{"compound": "MgCr2O5", "space_group": "Cmcm", "system": "on the lattice of MgV2O5", "method": "HISS", "calculated band gap [eV]": 0.00}
{"compound": "NaICl2", "space_group": "C2/c", "system": "+1% biaxial strain in the (001) plane", "method": "HSE06", "calculated band gap [eV]": 2.72}
{"compound": "Co4P4SeS3", "space_group": "R3", "method": "PBE0-1/3", "calculated band gap [eV]": 3.25}
{"compound": "MoWOF8", "space_group": "Cm", "method": "r2SCAN+rVV10", "remark": "doubtful: the cells may be in different spin or electronic states, so their differences needn't come from the stated change", "calculated band gap [eV]": 1.07}
{"compound": "HfSSe", "space_group": "P3m1", "system": "+1% biaxial strain parallel to (0001)", "method": "optB88-vdW", "calculated band gap [eV]": 0.50}
{"compound": "Ti2NbMoN4", "space_group": "P-6m2", "method": "rev-vdW-DF2", "calculated band gap [eV]": 0.00}
{"compound": "ordered ZrTe₀.₅Se₀.₅", "space_group": "Imma", "method": "r2SCAN+D3(BJ)-ATM", "calculated band gap [eV]": 0.00}
{"compound": "CdAl2S4", "space_group": "P-42m", "method": "r2SCAN", "calculated band gap [eV]": 2.93, "experiment": "CdAl2S4 (I-4): band gap 3.94 eV (single crystal, 85 K, transmittance and reflectance)"}